| formula | space group | case | theory | result | expt. |
|---|---|---|---|---|---|
| β-quartz GeO2 | - | under 4 GPa pressure | PBE0@PBE | calculated band-gap energy 6.24 eV | GeO2 (rutile, P42/mnm) at ambient pressure: band gap = 4.6 eV (single crystal, spectroscopic ellipsometry) |
| trigonal Ga2PAs | P3m1 | - | PBE | a-axis length 3.964 Å; c-axis length 6.536 Å; ρ 4.580 g cm⁻³; average nearest-neighbor distance 2.414 Å | - |